First-principles data

CsInCrSe3 in Cmcm; r²SCAN+rVV10; calculated minimum direct band gap: 1.22 eV
BaTa2N4 in No. 63; HSE06; calculated minimum direct band gap: 1.34 eV
Ca2CdP2 in No. 36; HSE06; calculated minimum direct band gap: 2.09 eV; vs expt.: optical gap = 1.98 eV (at an unstated temperature, by optical measurements)
ilmenite-type calcium stannate; r²SCAN+U; calculated minimum direct band gap: 4.09 eV
Lu3AlO6 in Cmc21; HSE06; calculated minimum direct band gap: 5.85 eV; ρ: 8.67 g/cc; energy above the convex hull of competing phases: 32 meV atom⁻¹
SrCdPF in P4/nmm; r²SCAN; calculated minimum direct band gap: 1.71 eV
FrCs2Bi in No. 225; HSE06; calculated minimum direct band gap: 1.06 eV
Na3CuSeCl2 in No. 166; HSE06; calculated minimum direct band gap: 1.62 eV
Na2UF8 in I4/mmm; HSE06; calculated minimum direct band gap: 4.67 eV
Rb2HfO3 in No. 12; HSE06; calculated minimum direct band gap: 5.06 eV
BHS in P213; PBE; calculated minimum direct band gap: 3.60 eV
Na2LiScO2(N3)2 in No. 8; r²SCANh; calculated minimum direct band gap: 4.77 eV; ρ: 2.50 g/cc; energy above the convex hull of competing phases: 73 meV atom⁻¹